Formula, Symmetry, Case, Functional, Remark, Result, lab value
RhIn2 intermetallic, Fm-3m, -, HSE06, -, minimum optical phonon frequency ω_min at the Γ point (imaginary modes negative) 143.3 cm⁻¹, -
SrRhCl6, R-3m, -, PBEsol, -, formation enthalpy -1.2 eV atom⁻¹, -
c-In2O3, -, -, PBEsol, without LO-TO splitting, highest optical phonon frequency at Γ 598 cm⁻¹, "highest zone-centre phonon 636 cm⁻¹ (at 10 K, by Raman spectroscopy, on a single crystal)"
SrSn4Se2S3, Immm, -, LDA, doubtful: the gap is so narrow that the bands may be crossed or inverted, calculated band gap 0.1 eV, -
Be4Se3S, Amm2, -, r2SCAN+D3(BJ), -, static dielectric constant ε0 7, -
IrIn6 intermetallic, P4/mmm, -1.5% isotropic strain within the (110) plane, HSE06, -, calculated band gap 0.0 eV, -
Sr2ZnN2 (strontium zinc nitride), C2/m, -, optB88-vdW, -, formation enthalpy -0.9 eV atom⁻¹, -
ordered Ba0.8Sr0.2O, I4/m, -, r2SCAN, doubtful: two programs disagree under PBEsol, static dielectric constant ε0 51, -
Mg2ZnCu3 intermetallic, R-3m, -, r2SCAN, -, phonon-limited in-plane resistivity ρab at 300 K 5.364 μΩ-cm; phonon-limited electrical resistivity ρc at 300 K 4.155 μΩ-cm; total EPC strength λ 0.254; electron mean free path λ (300 K) 19.29 nm, -
Sn3C3Si2, P3m1, -, HSE06, -, density of electronic states g(E) within roughly 0.2 eV on either side of the Fermi level 0.157 states/eV per atom, -
Ba2Bi2O2Te2S, C2/m, -, MS0, doubtful: it includes the strain energy of another functional's geometry, formation enthalpy -1.5 eV atom⁻¹, -
SrSb (strontium antimonide), Immm, -, vdW-DF3-opt2, -, minimum optical phonon frequency ω_min at the Γ point (imaginary modes negative) 58.64 cm⁻¹, -